At the PBE level, Ru11Ir [Pmm2] shows an average volume per atom of 13.8 Å³/atom. According to PBEsol, ZnHgTe₂ [R3m] (+2% equibiaxial strain in (0001)) has an εzz (z normal to the (0001) plane) of -1.435 %. According to PBEsol, Zr₂Si₃CGe₄ [R3m] has a volumetric mass density of 5.401 g cm⁻³, a mean nearest-neighbor separation of 2.328 Å, a lattice parameter a of 3.143 Å, a unit-cell edge length c of 61.37 Å and an average of the 4 shortest interatomic distances from the Zr site of 2.793 Å. According to PBEsol, IrFe₇ [P6̄m2] (at 4 GPa) has an average DOS within approximately ±0.2 eV of the Fermi level of 1.192 states/eV per atom. According to PBE+U, Ga2V2O7 [Fd-3m] has an average volume per atom of 10.3 Å³/atom. According to PET-OMat-S (machine-learned potential), a two-dimensional crystal of MoSeTe has a heat of formation of -0.38 eV per atom. According to PBE, a two-dimensional crystal of NiSe (+1% in-plane biaxial strain) has a workfunction of 4.66 eV. According to LDA, Sn₃As₄ [P6₃/m] has an average volume per atom of 30.6 Å³/atom. At the PBE level, SnHfPb₂O₆ [R3m] shows an average volume per atom of 14.5 Å³/atom. According to PBE, TlTe [I4/mcm] (+1% equibiaxial strain in (100)) has an average volume per atom of 34.6 Å³/atom. When unstrained TlTe (I4/mcm) is measured, the volume is 32.37 Å³/atom (diffraction). According to PBE+D3(BJ), HfZrS2Se2 [Cm] (+0.75% uniaxial strain along [001]) (remark: doubtful) has an effective mass of electrons of 0.49 m0. At the PBEsol level, VZrCN [P4/mmm] (in the unit cell of ZrNbCN) (remark: doubtful) shows a net magnetization of 0.13 μB/atom. According to r2SCAN, TaPO₅ [C2/c] (in the unit cell of VPO₅) (remark: doubtful) has a reciprocal of the direction-averaged inverse hole effective mass of 1.132 m0. At the PET-OMat-S (machine-learned potential) level, In₂CS [R3m] (+2% equibiaxial strain in (0001)) shows an average volume per atom of 22.1 Å³/atom. According to WC, ZrO2 [Pca21] (-3% biaxial strain in the (001) plane) has an effective mass of electrons of 1.07 m0. At the PBEsol level, AlIn₃P₄ [P3m1] shows a stiffness matrix element C33 of 141.9 GPa, a stiffness matrix element C44 of 27.97 GPa, a Poisson's ratio from the Hill-averaged bulk and shear moduli of 0.293, an empirically estimated Vickers hardness of 5.143 GPa, a polycrystalline longitudinal sound velocity of 5.218 km s⁻¹ and an isotropic aggregate VS of 2.824 km s⁻¹.